Simulation summary

| Compound | Space group | System | Functional | Remark | Result | lab value |
|---|---|---|---|---|---|---|
| tetragonal perovskite lead titanate | - | uniaxially strained by +1.6% along [001], zero transverse strain | GW (G0W0 from PBE) | - | computed smallest direct gap 4.371 eV | - |
| NaAsSeTe | P3m1 | - | MS2 | - | computed energy band gap 0.64 eV | - |
| GeSiO₄ | P2₁ | [100] axis strained uniaxially by +1.5% | GGA-PBEsol | - | E_strained − E_unstrained 0.273 meV atom⁻¹; uniaxial stress σ (positive in tension) 0.718 GPa | - |
| LiCd | Fd-3m | in the unit cell of LiAl | GGA-PBEsol | - | mean nearest-neighbour (NN) spacing 2.737 Å; mean bond length between the Cd site and its 8 nearest neighbours 2.737 Å | - |
| KRbCu₂O₃ | R-3m | in the unit cell of KRbSn₂O₃ | r²SCAN | - | average DOS within approximately ±0.2 eV of the Fermi level 0.495 states/eV per atom | - |
| Cu2NiV3O8 | C2/m | - | PBE+U | - | E_form -1.87 eV per atom | - |
| CoCuAl | F-43m | - | PET-OMat-S (machine-learned potential) | - | vL (polycrystal) 4.614 km/s; transverse elastic wave velocity in the polycrystal 0.799 km/s; θD^el 112.7 K | - |
| Sn₃PbSe₂Te₂ | I4/mmm | ε_biax = +3% in the (001) plane, all other strains zero | DFT-LDA | - | E_strained − E_unstrained 21.46 meV atom⁻¹; average in-plane stress (tensile positive) 3.859 GPa | - |
| CdZnSe2 | R-3m | - | PBEsol+D3(BJ) | doubtful: it includes the strain energy of another functional's geometry | E_form -0.38 eV per atom | - |
| Pt₆Au₅Zn | P-6m2 | biaxially strained by -0.8% in the (10-10) plane | PET-MAD-S 1.6 (machine-learned potential) | - | E_strained − E_unstrained 1.585 meV atom⁻¹; average in-plane stress (tensile positive) -1.968 GPa | - |
| AlAsO₄ (aluminum arsenate) | I-4 | [001] axis strained uniaxially by -3% | DFT-LDA | - | mean clamped-ion dielectric constant 2.474; polarization-averaged long-wavelength refractive index 1.573; refractive index difference ne − no -0.003 | unstrained AlAsO4 (trigonal, P3121): refractive index = 1.596 (at 589.6 nm) |
| SnGe | Imm2 | +1.2% uniaxial strain along [010] | LAK | - | average DOS within approximately ±0.2 eV of the Fermi level 0.031 states/eV per atom | - |
| Ru₂Al₃ | I4/mmm | - | GGA-PBE | - | E_form -0.69 eV per atom | - |
| 4H-zinc sulfide | P6₃mc | biaxially strained by +1.6% in the (0001) plane | rSCAN | - | computed smallest direct gap 2.665 eV | unstrained ZnS (4H, P63mc): band gap = 3.85 eV |
| hexagonal close-packed lutetium | - | - | GGA-PBEsol | - | lowest ω_opt(Γ) (< 0 if imaginary) 72.34 1/cm | - |
| MgGe2SnO5 | P3m1 | - | rVV10 | - | calculated density 4.508 g/cc; mean nearest-neighbour (NN) spacing 2.057 Å; unit-cell parameter a 3.253 Å; mean bond length between the Mg site and its 3 nearest neighbours 1.882 Å | - |
| InGaN₂ | P3m1 | - | DFT-LDA | - | lowest ω_opt(Γ) (< 0 if imaginary) 107.7 1/cm | - |
| Al₄Se₃S | P3m1 | - | DFT-LDA | - | conduction-band effective mass 0.47 m₀ | - |
| Sr₂TiN₂Br₂ | I4/mmm | [001] axis strained uniaxially by +1.6% | LAK | - | volume 20.9 A^3/atom | - |
| NaLi₂Sc₃N₃Cl₃ | Cm | - | GGA-PBEsol | doubtful | directional harmonic mean hole mass ⟨1/mh*⟩⁻¹ 4.686 m₀ | - |
| W₄Se₃Te₅ | P3m1 | ε_biax = +1.6% in the (0001) plane, all other strains zero | GGA-PBE | - | directional harmonic mean hole mass ⟨1/mh*⟩⁻¹ 1.200 m₀ | - |
| Fe₂In | Cmmm | - | GGA-PBEsol | not the ground state | calculated density 8.939 g/cc; mean nearest-neighbour (NN) spacing 2.520 Å; unit-cell parameter a 4.205 Å; unit-cell edge length b 7.342 Å; unit cell dimension c 2.726 Å; mean bond length between the In site and its 14 nearest neighbours 2.783 Å | - |
| LiOH (lithium hydroxide) | P2₁/m | - | PBE0@PBE | - | computed energy band gap 7.16 eV | - |
| Sn₅S₂Se₃ | C2/m | - | GGA-PBEsol | - | volume 25.3 A^3/atom | - |
| RbHg₂BO₃F₂ | R32 | - | RPBE+D3 | doubtful | directional harmonic mean hole mass ⟨1/mh*⟩⁻¹ 2.238 m₀ | - |
| In2ScAlN4 | I-42m | - | GGA-PBE | - | E_form -0.67 eV per atom | - |
| GeSb2Se4 | - | sheet, +2% uniaxial strain in its plane, at right angles to a shortest lattice vector, other dimensions held | r²SCAN | doubtful | electron affinity χ 4.85 eV | - |
| InAs (indium arsenide) | - | uniaxially strained by +2% along [111], zero transverse strain | GGA-PBEsol | without LO-TO splitting | maximum zone-center phonon frequency (no LO-TO splitting) 204 1/cm | unstrained InAs (F-43m): highest zone-centre phonon = 217 cm⁻¹ (at room temperature, by Raman scattering) |
| In₂ClBr | R-3m | - | PET-OMat-S (machine-learned potential) | - | Hill shear modulus 5.27 GPa; Young's modulus (Voigt–Reuss–Hill average) 14.32 GPa; elastic modulus C11 23.91 GPa; elastic modulus C12 12.38 GPa; elastic modulus C13 15.09 GPa; elastic modulus C33 20.32 GPa | - |
| ZnSiSb₂ | P3m1 | - | GGA-PBEsol | - | calculated density 5.119 g/cc; mean nearest-neighbour (NN) spacing 2.581 Å; unit-cell parameter a 4.250 Å; unit cell dimension c 6.987 Å; mean first-shell distance at the Sb site 2.653 Å | - |
| La₂O₃ (lanthanum oxide) | P6/mmm | initial structure: P321 | GGA-PBEsol | - | computed smallest direct gap 1.998 eV | La2O3 (C-form, Ia-3): optical gap = 5.6 eV (film, onset of strong absorption, UV absorption edge) |
| Ba₂ZrTiO₆ | P4/mmm | - | GW (G0W0 from PBE) | - | computed energy band gap 3.61 eV | Ba2ZrTiO6 (alloy, Pm-3m): band gap = 3.3 eV (diffuse reflectance) |